Calculations on Cd$_2$MnO$_4$ in Fmmm, #69 (under 2.5 GPa pressure) with r2SCAN yield a magnetic moment of 0.0 Bohr magnetons per atom.
With LDA, we obtain for Fe4STe3 in I4mm (at 6 GPa) a magnetic moment of 0.9 Bohr magnetons per atom.
With PBEsol, we obtain for HfTi2RuO8 in Pm a magnetic moment of 0.0 Bohr magnetons per atom.
Calculations on rutile manganese dioxide (uniaxially strained by +2.25% along [110]) with PBE yield a magnetic moment of 0.0 Bohr magnetons per atom.
Calculations on Fe5B2Si in I4/mcm (-0.8% biaxial strain in the (001) plane) with LDA yield a magnetic moment of 1.0 Bohr magnetons per atom. In experiments on unstrained Fe5B2Si (tetragonal Cr5B3 type, I4/mcm), the saturation moment per atom is 1.133 μB (ceramic, 5 K, SQUID magnetometry).
With LDA, we obtain for MnCo2Ge in Fm-3m (at 8 GPa) a magnetic moment of 1.2 Bohr magnetons per atom. When MnCo2Ge (Fm-3m) at ambient pressure is measured, the saturation moment per atom is 1.278 μB (saturation magnetisation).
Calculations on Sr$_2$RuTiO$_6$ in P4/mmm, #123 (under 8 GPa pressure) with PBE (remark: doubtful) yield a magnetic moment of 0.1 Bohr magnetons per atom.
With PBE, we obtain for VCo$_2$Ge in Fm-3m, #225 (same cell size and shape as VCo$_2$Si) a magnetic moment of 0.7 Bohr magnetons per atom.
With r2SCAN, we obtain for HfVN$_2$ in P4/mmm, #123 (remark: not the ground state) a magnetic moment of 0.5 Bohr magnetons per atom.
Calculations on trinickel aluminide in Fm-3m, #225 (same cell size and shape as Ni$_3$Sn) with LAK yield a magnetic moment of 0.3 Bohr magnetons per atom. In the lab, unstrained Ni3Al (L12, Pm-3m) shows a saturation moment per atom of 0.0575 μB.
With PBE, we obtain for ThCr2Si2-type Co₂PrSi₂ a magnetic moment of 0.4 Bohr magnetons per atom.
With LDA, we obtain for TaVGe$_2$ in R-3m, #166 (remark: not the ground state) a magnetic moment of 0.0 Bohr magnetons per atom.